crystal	space group	case	method	result	measured
clinoenstatite-type MgGeO3	-	-	r²SCAN, averaged at 300 K, over all directions	average hole effective mass 2.19 mₑ	-
In6WO12	R-3	-	r²SCAN	net spin moment 0.0 μB/atom	-
rhombohedral RbNdSe2	R-3m, no. 166	-	r²SCAN+rVV10	volume 32 Å3/atom	volume = 31.93 Å³/atom (153 K, diffraction)
monoclinic Y2MoO6	-	Ta interstitial	r²SCAN, against HSE06's band edges	donor ionization energy 0.62 eV; depth of the defect's deepest level from the nearer band edge 1.59 eV	-
triclinic Li4CrO5	P-1, no. 2	-	HSE	theoretical VBM–CBM gap 2.5 eV	-
orthorhombic BaLaAlO4	P2_12_12_1, no. 19	-	PBEsol, at the ground state's structure	estimated EC − E_5d(Ce³⁺) 0.65 eV	-
rhombohedral La7CuBr12	R-3, no. 148	-	r²SCAN+rVV10	compression modulus 21 GPa	-
rhombohedral ZrGeTe3	R-3, no. 148	-	r²SCAN+rVV10	D_calc 5.99 g/cm3; formation energy ΔEcp relative to the most competing phases 97 meV atom⁻¹; atomization energy per atom 4.07 eV atom⁻¹; total density of states (TDOS) at EF 0.42 per eV per atom	-
rhombohedral Sb3Te4	R-3m, no. 166	-	r²SCAN+D4	ΔHf -0.1 eV atom⁻¹	-
orthorhombic Cs2ZrAs2	Ibam, no. 72	-	r²SCAN	net spin moment 0.0 μB/atom	-
monoclinic AgHg2InS4	Cm, no. 8	substitutional Cr on the In site	the study of a defect (r²SCAN+rVV10, along one configuration coordinate)	defect luminescence FWHM at room temperature 0.26 eV; defect electron-phonon coupling strength (Huang-Rhys S) 8.8	-
triclinic Ag3Hf2F14	P-1, no. 2	-	HSE	theoretical Eg^dir 2.88 eV	-